Simulation summary

At the r2SCAN meta-GGA level, TaVGe [No. 189] (remark: doubtful) shows a formation energy of -0.43 eV per atom.

According to MS-PBEl, FePt₅ [No. 12] has a net spin moment of 0.76 μB per atom.

Measurements on TeO2 (P41212) find an optical gap of 3.75 eV (α). At the DD-RSH-CAM level, alpha-TeO2 [P41212] shows a computed electronic band gap of 4.76 eV.

At the DFT (PBEsol) level, NaScAg₂Cl₆ [No. 146] (remark: without LO-TO splitting) shows a top zone-centre optical mode of 286 cm-1.

According to SevenNet-0 (machine-learned potential), TiAlS3 [Pnma] has a volume per atom of 17.3 Å³ per atom.

According to r2SCAN+rVV10, RuF₂I₂ [No. 65] (remark: not the ground state; doubtful: it relaxed to a cell whose proportions differ from the given one's by over 8%) has a computed electronic band gap of 0.35 eV.

According to OFR2, WC-type ruthenium monoboride ([112̄0] axis strained uniaxially by -0.8%) has a volume per atom of 10.0 Å³ per atom.

According to DFT-LDA, RhNi₃Cu₄ [No. 139] (at 15 GPa) has a DOS near EF (about ±0.2 eV) of 1.512 states/eV per atom, a spin polarization near EF of -15.95 % and a maximum local spin moment of 0.181 μ_B.

At the r2SCAN meta-GGA level, Mg₂Cu₃SbO₆ [No. 167] shows a conduction-band effective mass of 0.65 mₑ.

At the MACE-MPA-0 (machine-learned potential) level, Rb₂K₂AgAuP₂ [No. 6] (under biaxial strain of +0.75% in the (010) plane) shows an elastic strain energy of 0.381 meV atom⁻¹ and a half-trace of the in-plane stress tensor (compression negative) of 0.268 GPa.

At the PET-MAD-S 1.6 (machine-learned potential) level, CuZr [No. 166] (remark: doubtful: it relaxed to a cell whose proportions differ from the given one's by over 8%) shows an energy relative to the Cm phase of 332.0 meV atom⁻¹.

According to DFT (PBEsol), pyrite-type cobalt phosphosulphide has a formation energy of -0.71 eV per atom.

At the PBEsol+SOC level, AgFeS₂ (silver iron disulfide) [No. 194] shows a DOS near EF (about ±0.2 eV) of 0.926 states/eV per atom, a maximum local spin moment of 0.899 μ_B and a max. abs. orbital moment on a single atom of 0.146 μ_B.

According to MACE-MPA-0 (machine-learned potential), Ag₃InP₂O₈ [No. 12] (under biaxial strain of +1.5% in the (001) plane) has a volume per atom of 13.6 Å³ per atom.

As measured, Fe0.333Co0.333Ni0.333 (alloy, Fm-3m) has a saturation moment per atom of 1.702 μB (5 K, SQUID magnetometry). According to DFT (PBEsol), FeCoNi [No. 62] has a net spin moment of 1.54 μB per atom.

At the AM05 level, Sr2Ti2Sb2OF2 [I4/mmm] (remark: doubtful: it includes the strain energy of another functional's geometry) shows a formation energy of -2.22 eV per atom.